First-principles data

1. ZrNiSi₂ (Pmn2₁, no. 31), biaxial ε∥ = -0.5%, (010) plane: DFT (PBE) average volume per atom 14.4 A^3/atom
2. AuSn2 (Pbca), +0.75% biaxial strain in the (001) plane: DFT (PBE) average volume per atom 25.7 A^3/atom [measured: unstrained AuSn2 (Pbca): volume = 23.88 Å³/atom (diffraction)]
3. scandium niobate (P-4m2, no. 115): DFT (PBE) average volume per atom 10.8 A^3/atom
4. Na2Si2O5 (P4/mmm), -1% biaxial strain in the (100) plane: DFT (PBEsol) average volume per atom 9.6 A^3/atom [measured: unstrained Na2Si2O5 (P21/c): volume = 12.80 Å³/atom (diffraction)]